Simulation summary

crystal & symmetry & system & functional & remark & volume [Å³/atom] & measured \\
\hline
NaCdAs & F-43m & - & PBEsol & - & 23.0 & NaCdAs (Pnma): volume = 22.71 Å³/atom (diffraction) \\
Hg$_{4}$CdMg$_{2}$S$_{7}$ & R3m & ε$_{biax}$ = +1.5% in the (0001) plane & r²SCAN-L & - & 25.6 & - \\
Hg$_{5}$ZnS$_{2}$Te$_{4}$ & P3m1 & - & PBEsol & - & 30.2 & - \\
cooperite (PtS) & - & - & r2SCAN & - & 18.7 & volume = 18.36 Å³/atom (diffraction) \\
SiSSe & Ima2 & +2% biaxial strain in the (010) plane & SCAN+rVV10 & doubtful: it relaxed to a cell whose proportions differ from the given one's by over 8% & 26.9 & - \\
PbVZr & I4/mmm & - & PBEsol & - & 19.8 & - \\
Al$_{2}$In$_{2}$N$_{3}$P & Cm & ε_[001] = +0.5%, uniaxial & HSE06 & - & 15.0 & - \\
Ga$_{2}$ZnAgTi$_{2}$ & P$\bar{6}$m2 & under 12 GPa & r2SCAN & - & 14.5 & - \\